Calculated properties

Task: estimate the PET-OMat-S (machine-learned potential) result for YCoC (P4_2/mmc).
Answer: volume 15.1 Å³ per atom

Q: What does TASK give for W2MoSe4Te2 (P3m1) (-0.75% biaxial strain in the (0001) plane) (remark: doubtful)?
A: The mean electron effective mass is 0.46 electron masses.

In experiments on unstrained Cs2TlCl5 (Pnma), the volume is 32.49 Å³/atom (diffraction).
Task: estimate the r²SCAN0 result for Cs2TlCl5 (I4mm) (-1.5% uniaxial strain along [110]).
Answer: volume 36.5 Å³ per atom

Task: estimate the PET-MAD-S 1.6 (machine-learned potential) result for CsRbK2Cl4 (P2/m).
Answer: volume 35.1 Å³ per atom